Simulation summary

crystal  symmetry  experimental value  functional  bulk elastic modulus [GPa]
rock-salt TaC  Fm-3m  bulk modulus 344 GPa (room-temperature experiment of Brown et al. 1966)  DFT-LDA  361
layered lithium cobalt dioxide  -  bulk modulus 149 GPa (powder, high-pressure X-ray diffraction)  DFT (PBEsol)  158
Cd6S5Se  P3m1  -  PET-MAD-S 1.6 (machine-learned potential)  59
potassium fluoride  No. 225  bulk modulus 32.3 GPa (single crystal, from single-crystal elastic constants)  DFT-LDA  46
cubic indium monophosphide  No. 216  bulk modulus 72.47 GPa  GFN1-xTB (tight binding)  68
inverse spinel magnesium orthostannate  No. 74  -  rigid-ion Morse (force field)  141
Pt3PdSi4  No. 6  -  DFT-LDA  197
fluorite-type lanthanum dihydride  No. 225  bulk modulus 66.7 GPa (at room temperature, by high-pressure x-ray diffraction)  DFT-LDA  70
Al3P2As  No. 156  -  DFT-LDA  85
MnFePd6  No. 225  -  PET-OMat-S (machine-learned potential)  153
alpha-titanium  -  bulk modulus 105.1 GPa (300 K)  AM05  119
SnZnTeSe  No. 160  -  SevenNet-0 (machine-learned potential)  40